Calculations on Ti<sub>6</sub>TeS [Amm2] (Amm2 ordering, 0% unlike pairs) with PET-OMat-S (machine-learned potential) yield a volume of 17 Å³ per atom. Calculations on Sr<sub>2</sub>Zn<sub>2</sub>GeSn [P-6m2] with LDA+U yield a volume of 25 Å³ per atom. Calculations on WNbSSe3 [C2/m] with rev-vdW-DF2 yield a volume of 21 Å³ per atom. Calculations on Ba2Ag4InGe3 [P-4m2] with GGA-PBEsol yield a volume of 23 Å³ per atom. Calculations on α-cristobalite GeO<sub>2</sub> (-0.8% uniaxial strain parallel to [110]) with r²SCAN yield a volume of 15 Å³ per atom. When unstrained GeO2 (P42/mnm) is measured, the volume is 9.26 Å³/atom (diffraction). With LDA, we obtain for C<sub>12</sub>H<sub>10</sub>N<sub>2</sub>Te<sub>2</sub> [P1] a volume of 11 Å³ per atom. Calculations on CaSc2O4 [Pnma] (+1.5% uniaxial strain along [010]) with rigid-ion Morse (force field) yield a volume of 12 Å³ per atom. Experiment gives unstrained CaSc2O4 (Pnma) a volume of 12.20 Å³/atom (diffraction). With rVV10, we obtain for C<sub>13</sub>H<sub>17</sub>F<sub>2</sub>N<sub>5</sub>O<sub>2</sub>Pt [P-1] a volume of 9 Å³ per atom. With r²SCAN, we obtain for CsNa<sub>2</sub>Au<sub>3</sub>Sb<sub>2</sub> [R-3m] a volume of 29 Å³ per atom. Calculations on Ta5VCr2 [I4/mmm] with r²SCAN yield a volume of 16 Å³ per atom. With BLYP, we obtain for Ag<sub>3</sub>In [I4/mmm] (+1.6% uniaxial strain parallel to [001]) a volume of 21 Å³ per atom. Experiment gives unstrained Ag3In (Pm-3m) a volume of 17.79 Å³/atom (diffraction). With GGA-PBEsol, we obtain for Mo<sub>2</sub>AlN [P6<sub>3</sub>/mmc] a volume of 13 Å³ per atom. Calculations on Co<sub>3</sub>RuNi<sub>4</sub>Si<sub>4</sub> [Cc] with r²SCAN yield a volume of 11 Å³ per atom. Calculations on MnCr4Al [F-43m] with PET-OMat-S (machine-learned potential) yield a volume of 12 Å³ per atom. With SevenNet-l3i5 (machine-learned potential), we obtain for Ba<sub>2</sub>Cu<sub>2</sub>BiAs [P-6m2] (under an applied pressure of 1.5 GPa) a volume of 28 Å³ per atom. With r2SCAN+SOC, we obtain for NbMoAl<sub>6</sub> [P4/mmm] (-3% uniaxial strain parallel to [001]) a volume of 15 Å³ per atom. With r²SCAN, we obtain for YZnSn2 [P4/nmm] (+2.4% uniaxial strain along [100]) a volume of 23 Å³ per atom. Calculations on RhNi<sub>2</sub>Cu<sub>2</sub>Al<sub>5</sub> [P4mm] (under biaxial strain of +1% in the (001) plane) with SevenNet-l3i5 (machine-learned potential) yield a volume of 13 Å³ per atom. With PET-OMat-S (machine-learned potential), we obtain for NaC<sub>2</sub>N<sub>3</sub> [Pnma] a volume of 15 Å³ per atom. Experiment gives NaC2N3 (P21/c) a volume of 12.49 Å³/atom (295 K, diffraction). With LDA+U, we obtain for C2ZnN2S2 [C2/m] (at 0.5 GPa) a volume of 15 Å³ per atom. With GGA-PBEsol, we obtain for AuPbBi [F-43m] a volume of 28 Å³ per atom. Calculations on InFeTa<sub>2</sub>O<sub>8</sub> [Cm] with PET-OMat-S (machine-learned potential) yield a volume of 14 Å³ per atom. With r²SCAN, we obtain for IrAuF6 [R-3] a volume of 14 Å³ per atom. Calculations on Sr<sub>2</sub>LaFe<sub>3</sub>O<sub>9</sub> [P-3m1] (under biaxial strain of +0.5% in the (0001) plane) with SevenNet-l3i5 (machine-learned potential) yield a volume of 12 Å³ per atom.